First-principles data

Task: estimate the DFT-r2SCAN result for Ag2PbSiS2Se2 (C2).
Answer: effective mass of electrons 0.54 m_e

Q: What does rVV10 give for SnPtS3Se (Cm) (+3% uniaxial strain along [001])?
A: The E_strained − E_unstrained is 6.803 meV per atom and the uniaxial stress (tension positive) is 3.266 GPa.

Task: estimate the DFT-r2SCAN result for SrMg3Ga (Cmcm).
Answer: mean Mg–neighbor distance (4 nearest neighbors) 2.925 angstrom

Q: What does DFT-HSE06 give for ordered Mg0.25Cd0.75Te (Amm2)?
A: The computed VBM–CBM gap is 1.9 eV.

Task: estimate the DFT-HSE06 result for ordered HfS0.5Se1.5 (P-3m1).
Answer: computed VBM–CBM gap 1.2 eV
In experiments on HfS0.5Se1.5 (alloy, P-3m1), the band gap is 1.35 eV (300 K, optical absorption edge).

Task: estimate the vdW-DF-cx result for Ba2MgInAu4Zn4 (C2/m) (remark: doubtful: it includes the strain energy of another functional's geometry).
Answer: formation energy per atom -0.5 eV/atom

Q: What does HSE06+D3(BJ) give for HfZrSnSe6 (hafnium zirconium tin selenide) (R3)?
A: The ΔH_mix relative to HfSn2Se6 (R-3) and HfZr2Se6 (R-3) is 27.34 meV per atom.

Q: What does HSEsol give for the Zr-Au-Zn compound ZrAu2Zn (Fm-3m)?
A: The electronic density of states near the Fermi level (within about 0.2 eV) is 0.311 states/eV per atom and the mean carrier speed at the Fermi energy is 8.297 10⁵ m/s.

Task: estimate the PET-OMAD-S (machine-learned potential) result for PbGe2Si2 (R3m).
Answer: single-crystal elastic constant C44 24.10 GPa, Poisson's ratio from the Hill-averaged bulk and shear moduli 0.295, longitudinal wave velocity of the polycrystalline aggregate 4.189 km s⁻¹, transverse wave speed c_T in a polycrystalline solid 2.259 km s⁻¹ and Debye characteristic temperature from elastic data 257.8 K

Task: estimate the AM05 result for the Ta-Pt compound TaPt (Amm2) (constrained to the MoPt lattice).
Answer: computed VBM–CBM gap 0.0 eV
When unstrained TaPt (phase not stated) is measured, the band gap is 0 eV (a metal, no gap).

Q: What does DFT-r2SCAN give for Ga3PAsSb (C2221) (remark: without LO-TO splitting)?
A: The highest Γ-point phonon frequency is 352 1/cm.

Task: estimate the HSE06+D3(BJ) result for Pt3TeSSe4 (P3m1) (under biaxial strain of -1% in the (0001) plane) (remark: doubtful: it relaxed to a cell whose proportions differ from the given one's by over 8%).
Answer: computed VBM–CBM gap 0.0 eV